Task: estimate the Boltzmann equation in r²SCAN+rVV10 result for In2SnTe in I-42d, No. 122.
Answer: ratio of coherence conductivity κc to total lattice thermal conductivity κL at 300 K (BTE with the r2SCAN functional) 2.00 %, lattice thermal conductivity anisotropy ratio κ_max/κ_min at 300 K (BTE, r2SCAN) 1.13, κ_lat along the lowest-conductivity axis (T = 300 K, BTE, r²SCAN) 3.66 W/(m K), mean relative phonon linewidth at 300 K (BTE, r2SCAN) 2.00 % and isotropically averaged lattice contribution to the thermal conductivity at 300 K (vdW-corrected r2SCAN) 4 W/(m K)

Task: estimate the Boltzmann equation in r²SCAN result for Er2AlS in Cmcm, No. 63.
Answer: ratio of coherence conductivity κc to total lattice thermal conductivity κL at 300 K (BTE with the r2SCAN functional) 1.17 % and mean relative phonon linewidth at 300 K (BTE, r2SCAN) 1.22 %

Q: What does Boltzmann equation in r²SCAN give for zircon-type HfSiO4?
A: The ratio of coherence conductivity κc to total lattice thermal conductivity κL at 300 K (BTE with the r2SCAN functional) is 2.00 %, the lattice thermal conductivity anisotropy ratio κ_max/κ_min at 300 K (BTE, r2SCAN) is 1.15, the κ_lat along the lowest-conductivity axis (T = 300 K, r²SCAN) is 19.34 W/(m K), the mean relative phonon linewidth at 300 K (BTE, r2SCAN) is 1.00 % and the κl,avg (300 K, phonon BTE, r2SCAN) is 20.31 W/(m K).
When it is measured, the thermal conductivity is 11 W/(m K) (polycrystal, 295 K).

Task: estimate the Boltzmann equation in r²SCAN result for Cu2InAlSeS3 in P1, No. 1.
Answer: ratio of coherence conductivity κc to total lattice thermal conductivity κL at 300 K (BTE with the r2SCAN functional) 1.83 %, lattice thermal conductivity anisotropy ratio κ_max/κ_min at 300 K (BTE, r2SCAN) 1.12, κ_lat along the lowest-conductivity axis (T = 300 K, BTE, r²SCAN) 5.28 W/(m K), mean relative phonon linewidth at 300 K (BTE, r2SCAN) 3.44 % and κl,avg (300 K, phonon BTE, r2SCAN) 5.58 W/(m K)

Task: estimate the Boltzmann equation in r²SCAN+rVV10 result for HfSe2S in P2_1/m, No. 11 (remark: relaxed again to a c axis 6% shorter than its try's).
Answer: ratio of coherence conductivity κc to total lattice thermal conductivity κL at 300 K (BTE with the r2SCAN functional) 6.81 %, mean relative phonon linewidth at 300 K (BTE, r2SCAN) 5.83 % and κl,avg (300 K, phonon BTE, r2SCAN) 2.05 W/(m K)

Task: estimate the Boltzmann equation in r²SCAN+rVV10 result for KGe3As3 in Pnma, No. 62.
Answer: ratio of coherence conductivity κc to total lattice thermal conductivity κL at 300 K (BTE with the r2SCAN functional) 4.19 %, lattice thermal conductivity anisotropy ratio κ_max/κ_min at 300 K (BTE, r2SCAN) 13.08, κ_lat along the lowest-conductivity axis (T = 300 K, BTE, r²SCAN) 0.42 W/(m K), mean relative phonon linewidth at 300 K (BTE, r2SCAN) 1.32 % and isotropically averaged lattice contribution to the thermal conductivity at 300 K (vdW-corrected r2SCAN) 2.4 W/(m K)

Task: estimate the Boltzmann equation in r²SCAN result for chalcopyrite ZnSiAs2 in I-42d.
Answer: ratio of coherence conductivity κc to total lattice thermal conductivity κL at 300 K (BTE with the r2SCAN functional) 1.00 %, lattice thermal conductivity anisotropy ratio κ_max/κ_min at 300 K (BTE, r2SCAN) 1.08, κ_lat along the lowest-conductivity axis (T = 300 K, BTE, r²SCAN) 20.90 W/(m K), mean relative phonon linewidth at 300 K (BTE, r2SCAN) 0.50 % and directionally averaged lattice contribution to the thermal conductivity at 300 K (DFT, r2SCAN) 22.01 W/(m K)
When it is measured, the thermal conductivity is 14 W/(m K) (298 K).

Q: What does Boltzmann equation in r²SCAN give for Cd4MnTe5 in I-4, No. 82?
A: The ratio of coherence conductivity κc to total lattice thermal conductivity κL at 300 K (BTE with the r2SCAN functional) is 2.06 % and the mean relative phonon linewidth at 300 K (r2SCAN) is 2.1 %.

Q: What does Boltzmann equation in r²SCAN give for Cu2ZrSe3 in C2/m, No. 12?
A: The ratio of coherence conductivity κc to total lattice thermal conductivity κL at 300 K (BTE with the r2SCAN functional) is 11.79 %, the lattice thermal conductivity anisotropy ratio κ_max/κ_min at 300 K (BTE, r2SCAN) is 2.12, the κ_lat along the lowest-conductivity axis (T = 300 K, BTE, r²SCAN) is 0.84 W/(m K), the mean relative phonon linewidth at 300 K (BTE, r2SCAN) is 5.03 % and the directionally averaged lattice contribution to the thermal conductivity at 300 K (DFT, r2SCAN) is 1.36 W/(m K).

Task: estimate the Boltzmann equation in r²SCAN+rVV10 result for Cd2ZnSe3 in Imm2.
Answer: ratio of coherence conductivity κc to total lattice thermal conductivity κL at 300 K (BTE with the r2SCAN functional) 1.94 %, lattice thermal conductivity anisotropy ratio κ_max/κ_min at 300 K (BTE, r2SCAN) 1.17, κ_lat along the lowest-conductivity axis (T = 300 K, BTE, r²SCAN) 4.71 W/(m K), mean relative phonon linewidth at 300 K (BTE, r2SCAN) 2.32 % and κl,avg (300 K, phonon BTE, r2SCAN) 5.08 W/(m K)
In experiments on Cd2ZnSe3 (alloy, P63mc), the thermal conductivity is 2.449 W/(m K) (295 K, photopyroelectric diffusivity and effusivity).

Task: estimate the Boltzmann equation in r²SCAN+rVV10 result for AgInTe2 in I-42d.
Answer: ratio of coherence conductivity κc to total lattice thermal conductivity κL at 300 K (BTE with the r2SCAN functional) 5.84 %, lattice thermal conductivity anisotropy ratio κ_max/κ_min at 300 K (BTE, r2SCAN) 1.07, κ_lat along the lowest-conductivity axis (T = 300 K, BTE, r²SCAN) 1.54 W/(m K), mean relative phonon linewidth at 300 K (BTE, r2SCAN) 5.01 % and isotropically averaged lattice contribution to the thermal conductivity at 300 K (vdW-corrected r2SCAN) 1.58 W/(m K)
Experiment gives AgInTe2 (I-42d) a thermal conductivity of 2.05 W/(m K) (polycrystal, 295 K, laser flash).

Task: estimate the Boltzmann equation in r²SCAN result for orthorhombic LiInS2.
Answer: ratio of coherence conductivity κc to total lattice thermal conductivity κL at 300 K (BTE with the r2SCAN functional) 1.54 %, lattice thermal conductivity anisotropy ratio κ_max/κ_min at 300 K (BTE, r2SCAN) 1.22, κ_lat along the lowest-conductivity axis (T = 300 K, BTE, r²SCAN) 5.95 W/(m K), mean relative phonon linewidth at 300 K (BTE, r2SCAN) 1.19 % and κl,avg (300 K, phonon BTE, r2SCAN) 6.43 W/(m K)
Experimentally, it has a thermal conductivity of 0.076 W/(cm K).